As measured, unstrained Co (Fm-3m) has a volume of 11.17 Å³/atom (diffraction). According to PBEsol, fcc cobalt (-1% [001] uniaxial strain) has a volume per atom of 10.4 Å³ per atom.

According to PET-MAD-S 1.6 (machine-learned potential), ZrTi3Si3Ge (Pm) (remark: without LO-TO splitting) has a highest optical phonon frequency at Γ of 428 cm^-1.

At the PBEsol level, CsSbTe2 (R3m) ([0001]–[11-20] shear strain: +3.6%) shows a strain energy E_s of 2.666 meV/atom and a σ_shear of 0.612 GPa.

At the LDA level, chromium niobium hafnium nitride (Cr3NbHf2N6) (P3m1) shows a DOS within ~0.4 eV of E_F of 0.503 states/eV per atom, a near-E_F spin polarization of 23.79 % and a maximum local spin moment of 1.925 Bohr magnetons.